Calculated properties

InAlO3 (#155) | DFT-PBEsol | static k value: 13.1
hafnium silicate (HfSiO4) (#65) | DFT-PBE | static k value: 24.9; vs observed: HfSiO4 (amorphous): static permittivity 15
GaInS3 (R-3) | DFT-PBEsol (remark: doubtful) | static k value: 23.0
LiNaH2 (#123) | PBE+D3(BJ) | static k value: 56.0
rock-salt cesium chloride (#225) | DFT-PBEsol | static k value: 5.9; vs observed: CsCl (Pm-3m): static permittivity 6.68 (4.2 K)
ferroelectric lithium niobate (#161) | DFT-PBEsol | static k value: 38.5; vs observed: static permittivity 28 (single crystal, along polar axis)
Rb2KNaS6 (Cm) | DFT-PBEsol | static k value: 9.7
Na2RbBO3 (#59) | DFT-PBE | static k value: 7.3
sulvanite-type copper tantalum selenide | DFT-PBE | static k value: 7.1
rock-salt KCl (Fm-3m) | DFT-PBE | static k value: 5.5; vs observed: static permittivity 4.85 (NaCl type, infrared reflectivity oscillator fit)
YGaAlN3 (P21) | DFT-PBEsol | static k value: 13.2
B4PN3 (#215) | DFT-PBE | static k value: 8.5